First-principles data

cubic Y3MgO [Pm-3m, #221]; DFT (r2SCAN); shear modulus G: 53 GPa; elastic modulus: 127 GPa
LiAlP2S6 [R3]; HSE06+D3; calculated smallest direct gap: 3.72 eV; density: 2.59 g/cm³; decomposition energy (negative if stable): -28 meV atom⁻¹
orthorhombic Nb3V3O8 [Pmn21, #31]; r²SCAN+U; bulk modulus B_0: 170 GPa
rhombohedral LiAsP2S6 [R3, #146]; DFT (r2SCAN); density: 2.56 g/cm³; decomposition energy (negative if stable): 16 meV atom⁻¹; cohesive energy per atom: 3.35 eV per atom
hexagonal Rb3MgTiBr9 [P6322, #182]; r²SCAN with independent particles and HSE06's gap, where absorption reaches 1 per μm; optical absorption edge taken at α = 1 μm⁻¹: 2.92 eV
hexagonal PdAg(10-11) surface [P63/mmc, #194]; DFT (r2SCAN); work function Φ: 4.73 eV
tetragonal Cs2MgGeTe4 [I-42m, #121]; r²SCAN+rVV10; mean atomic volume: 37.6 Å³/atom
rhombohedral NiMn(BO3)2(0001) surface [R-3, #148]; r²SCAN+U; γ_surf: 1.21 J m-2
orthorhombic La5Pb2Ge2(100) surface [Cmce, #64]; DFT (r2SCAN); work function Φ: 4.26 eV
orthorhombic SrZn2Sb2 [Pnma, #62], temperature: 300, bands: hse06, carriers: holes, doping: 19; AMSET without the carriers' screening of phonons (r²SCAN's bands fitted to HSE06's, with spin-orbit coupling); p-type carrier mobility at 300 K computed with AMSET: 80 cm²/Vs; AMSET hole mobility along the second-best axis at 300 K: 61 cm²/Vs; relative contribution of polar optical phonons to hole scattering in the pure crystal at 300 K: 94 %; polar optical phonon scattering rate of holes in the pure crystal at 300 K: 48.3 per ps; AMSET carrier mobility at a p-type doping level of 10¹⁹ cm⁻³ and T = 300 K: 58 cm²/Vs; p-type conductivity at p = 10¹⁹ cm⁻³ and 300 K (AMSET): 92 S/cm [expt.: SrZn2Sb2 (P-3m1): hole mobility = 95 cm²/(V s) (polycrystal, 1.5e+19 carriers per cm³, 300 K, Hall mobility, van der Pauw Hall effect)]
Na3SbSeS3 [R3c]; r²SCAN+rVV10; net magnetization: 0.00 μ_B/atom
cubic Ga4GeAs3 [P-43m, #215]; DFT (r2SCAN); mean atomic volume: 22.9 Å³/atom